formula	symmetry	case	functional	cell volume per atom [Å³ per atom]	observed
Pb4TeSe3	Pm-3m	-2.4% uniaxial strain along [111]	PET-MAD-S 1.6 (machine-learned potential)	30.9	-
Ni9Al3C	No. 123	-1.2% biaxial strain in the (001) plane	PET-OMat-S (machine-learned potential)	10.9	-
Cu7Ni	No. 225	-0.8% biaxial strain in the (001) plane	EAM (force field)	11.7	-
wurtzite AlN	No. 186	-1% biaxial strain in the (0001) plane	PBE	10.5	unstrained AlN (P63mc): volume 10.43 Å³/atom (diffraction)
Fe2PBr	No. 166	at 6 GPa	PBEsol	13.8	-
PbZnS2	No. 140	-	PBE	21.5	-
Sr3ZrTi2O9	No. 65	-2.25% biaxial strain in the (001) plane	LDA	11.9	-
SnC3	P-6m2	-	PBE+D3(BJ)+SOC	15.7	-
ordered Sn0.75Ge0.25Te	No. 160	-	PBEsol	30.3	-
Hg4S2SeTe	P3m1	-	PBEsol	28.6	-
InB3N4	No. 215	-	vdW-DF-cx	8.1	-
LaRu2Cd2B	No. 123	+3% biaxial strain in the (001) plane	optB88-vdW	19.5	-
cubic BaZrO3	No. 221	+1.6% uniaxial strain along [111]	rigid-ion Morse (force field)	14.9	unstrained BaZrO3 (Pm-3m): volume 14.73 Å³/atom (diffraction)
Ni8GeSi7	Cm	-1.6% biaxial strain in the (001) plane	PET-OMAD-S (machine-learned potential)	11.8	-
TaVO5	No. 6	at 10 GPa	PBE	11.6	TaVO5 (Pnma) at ambient pressure: volume 16.19 Å³/atom (diffraction)
rock-salt SnSe	No. 225	-	SevenNet-l3i5 (machine-learned potential)	27.8	volume 27.27 Å³/atom (diffraction)
demicheleite-(Br) (BiSBr)	No. 62	-3% biaxial strain in the (100) plane	PET-OMat-S+D3(BJ) (machine-learned potential)	25.9	unstrained BiSBr (Pnma): volume 26.00 Å³/atom (diffraction)
AuLiSe	No. 123	-	PBE	23.6	-
Ho3Ni7C2	No. 166	-	PBE	13.0	-
MnFe2	P-3m1	-	LDA	9.8	-
rutile MoO2	P42/mnm	-	PBE	11.6	volume 11.02 Å³/atom (diffraction)
ordered Ta0.5Nb1.5AsBi	No. 8	-	PBEsol	19.7	-
Na2ScBiSb	No. 129	-	PET-OMat-S (machine-learned potential)	31.5	-
Sn4S3Se5	Cm	Cm order with 54% unlike pairs	PET-OMat-S+D3(BJ) (machine-learned potential)	24.6	-